When Ba2C3 (Pnnm, #58) is calculated with r2SCAN, the formation energy per atom is -0.21 eV per atom.
When Pb2Sn2HgSe5 (Cm, #8) is calculated with BEEF-vdW, the formation energy per atom is -0.43 eV per atom.
When MgLu2GeO6 (R-3, #148) is calculated with PBEsol, the lowest zone-centre optic mode frequency (negative when imaginary) is 98.40 cm-1, the average high-frequency dielectric constant is 4.243, the average κL at 300 K is 2.724 W/m-K, the lattice thermal conductivity κ⊥ (normal to c) at 300 K is 3.025 W/m-K, the phonon thermal conductivity along the c-axis at 300 K is 2.124 W/m-K and the directionally averaged lattice thermal conductivity at 300 K without isotope scattering is 2.737 W/m-K.
We ran MACE-MPA-0 (machine-learned potential) on Ti3Ru4Ta (Pmmm) and found that its bulk modulus B0 is 229 GPa.
We ran PBEsol on LaPd (Cmcm) (remark: without LO-TO splitting) and found that its top zone-centre optical mode is 125 cm-1.
We ran HSE06 on InS (Pnnm) (-4.5% biaxial strain in the (010) plane, other dimensions held) (remark: doubtful: the result may owe much to the strain of another method's geometry) and found that its calculated lowest direct bandgap is 2.421 eV. In experiments on unstrained InS (Pnnm), the smallest direct gap is 2.44 eV (single crystal, 300 K, optical measurements).
When Cu2HgSiS4 (I-42m) is calculated with PET-OMAD-S (machine-learned potential) (remark: without LO-TO splitting), the top zone-centre optical mode is 503 cm-1.
When Ba3S2Te (P-3m1) is calculated with AM05 (remark: without LO-TO splitting), the top zone-centre optical mode is 216 cm-1.